PBEsol predicts that Nb6PtAl in Pm-3 has a volume of 16.9 Å³ per atom.
LDA gives beta-quartz SiO2 (+2% (10-10) biaxial strain) a volume of 13.7 Å³ per atom. Measurements on unstrained SiO2 (P6222) find a volume of 13.23 Å³/atom (diffraction).
r²SCAN predicts that Pd4FePt3 in I4/mmm has a volume of 14.8 Å³ per atom.
PET-MAD-S 1.6 (machine-learned potential) predicts that La2Ru6SiGe3 in P-6m2 (-1.2% (0001) biaxial strain) has a volume of 17.1 Å³ per atom.
PET-OMat-S (machine-learned potential) gives NaCl-type GdBi a volume of 33.1 Å³ per atom.
PBEsol predicts that GeSiCSn in P3m1 has a volume of 17.7 Å³ per atom.
PET-OMat-S+D3(BJ) (machine-learned potential) gives InGa5P3As3 in P3m1 (at a pressure of 1.5 GPa) a volume of 22.0 Å³ per atom.
rev-vdW-DF2 predicts that NbWSe3Te in P3m1 has a volume of 22.3 Å³ per atom.
PET-MAD-S 1.6 (machine-learned potential) gives GeBiSbSe4 in I-4m2 a volume of 27.2 Å³ per atom.
SevenNet-0 (machine-learned potential) gives Ga5As3Sb2 in R3m (-0.5% (0001) biaxial strain) a volume of 25.9 Å³ per atom.
PET-OMAD-S (machine-learned potential) gives Ga6AsSb5 in Cm a volume of 27.5 Å³ per atom.
SevenNet-l3i5 (machine-learned potential) gives Na4MgTe2Cl2 in I4/mmm a volume of 26.0 Å³ per atom.
PBEsol gives TiV3O8 in P2/m a volume of 9.9 Å³ per atom.
PBE+D3(BJ) predicts that 3R-WS2 (+2% (10-10) biaxial strain) has a volume of 18.0 Å³ per atom. In the lab, unstrained WS2 (R3m) shows a volume of 17.74 Å³/atom (diffraction).
PBE gives Pt3Ni3GeSi2 in I-4m2 (+1.5% biaxial strain in the (001) plane) a volume of 14.9 Å³ per atom.
PBEsol gives MgCdTe2 in P-4m2 (uniaxial [001] strain of -0.8%) a volume of 34.3 Å³ per atom.
PBEsol predicts that Li2RhScO4 in P-3m1 (at a pressure of 2.5 GPa) has a volume of 11.8 Å³ per atom.
LDA gives rock-salt GeC in Fm-3m (+1.5% (001) biaxial strain) a volume of 10.4 Å³ per atom.
MACE-MPA-0 (machine-learned potential) predicts that BaSrHf2S6 in P-6m2 has a volume of 25.6 Å³ per atom.
PBEsol gives YBCO (YBa2Cu3O7) (-0.5% biaxial strain in the (001) plane) a volume of 12.9 Å³ per atom. Measurements on unstrained YBa2Cu3O7 (Pmmm) find a volume of 13.25 Å³/atom (diffraction).
vdW-DF-C09 gives W2SSe3 in P3m1 (uniaxial [1-100] strain of -1%) a volume of 19.4 Å³ per atom.
MACE-MPA-0 (machine-learned potential) predicts that Nb2AlC MAX phase in P63/mmc (-2% biaxial strain in the (11-20) plane) has a volume of 14.4 Å³ per atom.
PBEsol gives VNbSe4 in Cmmm (+2% (001) biaxial strain) a volume of 21.7 Å³ per atom.
PBEsol gives cubic perovskite BaZrO3 a volume of 14.6 Å³ per atom. In experiments on it, the volume is 14.73 Å³/atom (diffraction).